First-principles data

Q: What does r2SCAN give for cubic Ru$_{2}$MoGa [Fm$\bar{3}$m]?
A: The maximum local magnetic moment is 0.58 μB, the magnetization is 0.00 T, the absolute spin polarisation at the Fermi level is 0.00 % and the energy of the lowest non-ferromagnetic order relative to the ferromagnetic state is -10 meV per magnetic atom.

Q: What does r2SCAN give for hexagonal HfNiAl [P$\bar{6}$2m]?
A: The V/N is 15 Å^3/atom.

Task: estimate the r2SCAN result for the (112) surface of LaPd2Ga2 [P4/nmm].
Answer: work function φ 3.7 eV

Task: estimate the r2SCAN result for tetragonal CaFe$_{4}$B$_{4}$ [P4$_{2}$/n].
Answer: bulk elastic modulus 157 GPa

Q: What does PBEsol give for a (112)-oriented surface of tetragonal TiCr$_{2}$Ni$_{9}$ [P4/mmm]?
A: The surface energy per unit area is 2.6 J m-2.

Task: estimate the r2SCAN result for tetragonal MnCoGa [I4mm].
Answer: modulus of rigidity 71 GPa and elastic modulus (E) 186 GPa

Task: estimate the r2SCAN+rVV10 result for monoclinic Li$_{2}$HfSe$_{3}$ [C2/m].
Answer: magnetic moment per atom 0.0 μ_B/atom

Task: estimate the r2SCAN result for Co4CuSm [P-6m2] (remark: 4f moments left out).
Answer: maximum local magnetic moment 1.77 μB, magnetization 0.81 T, absolute spin polarisation at the Fermi level 63.9 % and energy of the lowest non-ferromagnetic order relative to the ferromagnetic state 45 meV per magnetic atom

Q: What does r2SCAN give for a (0001)-oriented surface of hexagonal YCo$_{3}$GeB [P6/mmm]?
A: The surface energy per unit area is 1.9 J m-2.

Task: estimate the HSE06 result for triclinic LiC$_{3}$H$_{2}$N$_{7}$·H$_{2}$O [P$\bar{1}$].
Answer: theoretical bandgap energy 5.0 eV

Task: estimate the evGW0 result for monoclinic Mg$_{2}$TeO$_{5}$ [C2/c].
Answer: theoretical bandgap energy 5.9 eV

Task: estimate the r2SCAN result for CuAl2-type Zr$_{2}$Ni.
Answer: modulus of rigidity 18 GPa and elastic modulus (E) 52 GPa
In the lab, Zr2Ni (I4/mcm) shows a Young's modulus of 76.82 GPa (polycrystal, film, nanoindentation).

Task: estimate the HSE06 result for Rb3Au3Sb2 [R-3m].
Answer: theoretical bandgap energy 1.5 eV

Q: What does HSE06 give for orthorhombic Ba$_{2}$Sc$_{2}$O$_{5}$ [Ima2]?
A: The theoretical bandgap energy is 4.2 eV.

Task: estimate the HSE06 result for Zn2TeSe [R3m].
Answer: theoretical minimum vertical gap between the valence and conduction bands 1.51 eV and theoretical fundamental gap including spin–orbit effects 1.22 eV
When ZnSe0.5Te0.5 (alloy, F-43m) is measured, the band gap is 2.3 eV and the band gap is 2.12 eV.

Q: What does the RPA on formation and cohesion (on r2SCAN's orbitals) give for orthorhombic cadmium diphosphide [Pna2$_{1}$]?
A: The cohesive energy E$_{coh}$ from ACFDT-RPA is 2.71 eV/atom and the RPA formation energy is -0.15 eV/atom.

Q: What does r2SCAN give for tetragonal Ni$_{5}$B$_{3}$ [I4/mcm]?
A: The V/N is 8 Å^3/atom.

Q: What does r2SCAN give for δ-Ni2Al3 [P-3m1]?
A: The V/N is 14 Å^3/atom.

Task: estimate the r2SCAN+rVV10 result for zinc-blende cadmium sulfide.
Answer: ΔH$_{f}$ -0.8 eV/atom
Measurements on it find a formation enthalpy of -148 kJ/mol (give or take 0.022, at 298 K, by oxide melt solution calorimetry).

Task: estimate the HSE06 result for cubic potassium antimonide [Fm$\bar{3}$m].
Answer: theoretical minimum vertical gap between the valence and conduction bands 1.47 eV
In experiments on it, the band gap is 1.4 eV (cubic, p-type).

Q: What does HSE06 give for hexagonal Ba$_{3}$As$_{2}$P [P$\bar{6}$2m]?
A: The theoretical bandgap energy is 1.0 eV.

Q: What does r2SCAN give for orthorhombic magnesium selenate [Pnma]?
A: The magnetic moment per atom is 0.0 μ_B/atom.

Task: estimate the r2SCAN+rVV10 result for the (10-14) surface of RbInBr2 [R-3m].
Answer: IP 5.0 eV

Task: estimate the the RPA on the volume (on r2SCAN's orbitals) result for rhombohedral Zr$_{2}$Be$_{17}$ [R$\bar{3}$m].
Answer: V$_{RPA}$ 9.33 Å^3/atom